First-principles data

crystal, symmetry, case, theory, remark, result, experiment
tetragonal PbHgSe₂, P4/mmm, -, optB86b-vdW, -, density of states within about 0.2 eV of the Fermi level 0.360 states/eV per atom, -
tetragonal Y₂Ga₂Sn₂N, I4/mmm, -, DFT (PBEsol), -, volume 20.9 Å³ per atom, -
orthorhombic ordered In₀.₂₅Ga₀.₂₅Al₀.₅Sb, P222, -, r2SCAN meta-GGA, -, formation energy 0.06 eV per atom, -
FeCo3Ni3, P63/m, -1.2% biaxial strain in the (0001) plane, EAM (force field), -, volume 10.9 Å³ per atom, -
thiourea phase V (CH₄N₂S), -, pressure: 6 GPa, HSE06+D3, -, longest distance from C to its first shell of neighbours 1.322 Å; change in volume -23.35 %, -
trigonal CrVZrN₃, P3m1, -, r2SCAN meta-GGA, -, density of states within about 0.2 eV of the Fermi level 0.383 states/eV per atom; spin polarisation near the Fermi level 4.30 %; largest spin moment on one atom 2.353 μB, -
tetragonal InTe, -, "(100) biaxial strain, ε = -2.4%", DFT (PBEsol), -, volume 29.7 Å³ per atom, unstrained InTe (Fm-3m): volume 29.22 Å³/atom (diffraction)
monoclinic Rb₂Al₂As₂O, C2/m, -, DFT (PBEsol), -, lowest optical phonon at the zone centre (negative if imaginary) 59.51 cm⁻¹; onset of strong absorption (10 per μm) 2.762 eV; reflectance at 589 nm 25.13 %; refractive index at 589 nm 3.004; extinction coefficient at 589 nm 0.135; refractive index at 193 nm 1.595, -
monoclinic Au₅Ni₄, C2/m, non-spin-polarized, SCAN+rVV10, doubtful, density of states within about 0.4 eV of the Fermi level 1.507 states/eV per atom, -
orthorhombic LiGaS₂, Amm2, -, PET-OMat-S (machine-learned potential), -, shear modulus (Hill average) 18.64 GPa; Young's modulus (Hill average) 48.15 GPa; highest zone-centre vibration of the computed cell 534.0 cm⁻¹; energy relative to the I-42d order 126.9 meV/atom; Poisson's ratio (Hill average) 0.292; longitudinal speed of sound in a polycrystal 4.718 km/s, -
trigonal CoPdAu₂In, P3m1, under uniaxial strain of +1% in the [0001] direction, PET-OMat-S (machine-learned potential), -, "energy relative to the unstrained cell 0.780 meV/atom; uniaxial stress, positive in tension 1.255 GPa", -
orthorhombic C₂As₂Te₃, Pnma, -, optB86b-vdW, -, calculated smallest direct gap 0.440 eV, -